| formula | space group | case | functional | result | measured |
|---|---|---|---|---|---|
| Mg$_{3}$IrGa$_{3}$Ge$_{2}$ | P$\bar{6}$2m, No. 189 | - | r2SCAN | a-axis lattice constant 6.768 angstrom; unit cell dimension c 3.973 angstrom; calculated density 6.528 g/cm³; average nearest-neighbor distance ⟨d$_{NN}$⟩ 2.626 angstrom | - |
| Na$_{2}$MnSnS$_{4}$ | I$\bar{4}$, No. 82 | +2% biaxial strain in the (001) plane | HSE06 | a-axis lattice constant 6.502 angstrom; unit cell dimension c 9.798 angstrom; calculated density 2.789 g/cm³; average nearest-neighbor distance ⟨d$_{NN}$⟩ 2.509 angstrom; shortest bond length from Sn to its first coordination sphere 2.399 angstrom; maximum first-shell Sn–neighbour separation r$_{max}$ 2.399 angstrom | - |
| BaSrW$_{2}$O$_{8}$ | I$\bar{4}$, No. 82 | - | r2SCAN | a-axis lattice constant 5.545 angstrom; unit cell dimension c 12.30 angstrom; calculated density 6.326 g/cm³; average nearest-neighbor distance ⟨d$_{NN}$⟩ 1.931 angstrom | - |
| Au$_{6}$LiAg | Cmmm, No. 65 | - | r2SCAN | a-axis lattice constant 5.722 angstrom; lattice constant b 8.262 angstrom; unit cell dimension c 5.752 angstrom; calculated density 15.84 g/cm³; average nearest-neighbor distance ⟨d$_{NN}$⟩ 2.845 angstrom | - |
| ordered Ga$_{0.5}$Al$_{0.5}$N | R$\bar{3}$m, No. 166 | - | r2SCAN | a-axis lattice constant 2.920 angstrom; unit cell dimension c 28.66 angstrom; calculated density 5.871 g/cm³; average nearest-neighbor distance ⟨d$_{NN}$⟩ 2.056 angstrom; shortest bond length from Ga to its first coordination sphere 2.086 angstrom; maximum first-shell Ga–neighbour separation r$_{max}$ 2.097 angstrom | - |
| Cu2ZnSiS4 | Pmn21 | at 2.5 GPa | r2SCAN | a-axis lattice constant 7.242 angstrom; lattice constant b 6.347 angstrom; unit cell dimension c 6.069 angstrom; calculated density 4.152 g/cm³; average nearest-neighbor distance ⟨d$_{NN}$⟩ 2.183 angstrom; shortest bond length from Cu to its first coordination sphere 2.249 angstrom | Cu2ZnSiS4 (orthorhombic wurtz-stannite, Pmn21) at ambient pressure: density 3.94 g/cm³ (observed); Cu2ZnSiS4 (Pmn21): a = 7.437, b = 6.4, c = 6.139 Å (296 K, diffraction, on the paper's own axes) |
| Rb$_{2}$HgO$_{2}$ | I4/mmm, No. 139 | -2% biaxial strain in the (110) plane | PBEsol | a-axis lattice constant 4.105 angstrom; unit cell dimension c 13.92 angstrom; calculated density 5.718 g/cm³; average nearest-neighbor distance ⟨d$_{NN}$⟩ 2.254 angstrom; shortest bond length from Rb to its first coordination sphere 2.678 angstrom; maximum first-shell Rb–neighbour separation r$_{max}$ 2.970 angstrom | unstrained Rb2HgO2 (I4/mmm): a = 4.13, c = 14.19 Å (diffraction) |
| BaCuZnAs2 | I-4m2 | - | r2SCAN | a-axis lattice constant 4.120 angstrom; unit cell dimension c 12.88 angstrom; calculated density 6.319 g/cm³; average nearest-neighbor distance ⟨d$_{NN}$⟩ 2.689 angstrom | - |
| InGa$_{2}$B$_{2}$As$_{5}$ | R3m, No. 160 | at 1.5 GPa | r2SCAN | a-axis lattice constant 3.796 angstrom; unit cell dimension c 47.54 angstrom; calculated density 5.462 g/cm³; average nearest-neighbor distance ⟨d$_{NN}$⟩ 2.241 angstrom | - |
| Y2Ge2O7 | C2/m | - | HSE06 | a-axis lattice constant 6.975 angstrom; lattice constant b 9.157 angstrom; unit cell dimension c 4.963 angstrom; calculated density 4.665 g/cm³; average nearest-neighbor distance ⟨d$_{NN}$⟩ 1.836 angstrom; conventional unit-cell parameter β 102.3 degrees | - |
| OF2 | I41/amd | at 0.5 GPa | HSE06+D3 | a-axis lattice constant 7.124 angstrom; unit cell dimension c 7.571 angstrom; calculated density 1.867 g/cm³; average nearest-neighbor distance ⟨d$_{NN}$⟩ 1.392 angstrom; shortest bond length from F to its first coordination sphere 1.392 angstrom; maximum first-shell F–neighbour separation r$_{max}$ 1.392 angstrom | - |
| Cs$_{2}$Li$_{4}$Br$_{5}$Cl | I$\bar{4}$2m, No. 121 | at 0.5 GPa | HSE06 | a-axis lattice constant 5.963 angstrom; unit cell dimension c 19.38 angstrom; calculated density 3.510 g/cm³; average nearest-neighbor distance ⟨d$_{NN}$⟩ 2.665 angstrom; shortest bond length from Cs to its first coordination sphere 3.639 angstrom; maximum first-shell Cs–neighbour separation r$_{max}$ 3.687 angstrom | - |